Calculated properties

## rhombohedral MoW (space group R-3m, No. 166)
r²SCAN results
theoretical E<sub>gap</sub>: 0.00 eV

## PbSnSSe (space group R3m)
TASK results
theoretical E<sub>gap</sub>: 0.81 eV

## Mg5ZnO6 (space group P2/m)
SevenNet-l3i5 (machine-learned potential) results
atomic volume: 9.7 Å³/atom

## orthorhombic Mg<sub>4</sub>AgNi<sub>3</sub> (space group Cmmm, No. 65)
GGA-PBEsol results
calculated density: 5.402 g/cm3
⟨d<sub>NN</sub>⟩: 2.654 angstrom
lattice constant a: 6.590 angstrom
b lattice parameter: 12.12 angstrom
c: 2.935 angstrom
average nearest-neighbor distance at the 12-coordinate Mg site: 2.770 angstrom

## hexagonal LiB (lithium monoboride) (space group P6<sub>3</sub>/mmc, No. 194)
RPBE results
theoretical E<sub>gap</sub>: 0.00 eV

## tetragonal AgInTe<sub>2</sub> (silver indium telluride) (space group P-4m2, No. 115)
r²SCAN results
bulk modulus B: 41 GPa
measured: AgInTe2 (I-42d): bulk modulus = 34.01 GPa (powder)

## tetragonal Co<sub>2</sub>SiGe (space group P4/mmm, No. 123), uniaxial strain ∥ [110]: +2%, transverse dimensions constant
vdW-DF2 results
DOS near E<sub>F</sub> (about ±0.2 eV): 0.725 states/eV per atom
Fermi velocity averaged over the Fermi surface: 3.117 10⁵ m/s
degree of spin polarisation around E<sub>F</sub>: -49.24 %
largest local magnetic moment (spin contribution): 0.669 Bohr magnetons

## rhombohedral Zn<sub>2</sub>SeTe (space group R3m, No. 160), +2% [0001] uniaxial strain
Stillinger-Weber (force field) results
remark: without LO-TO splitting
ω<sub>max</sub>(Γ): 312 cm^-1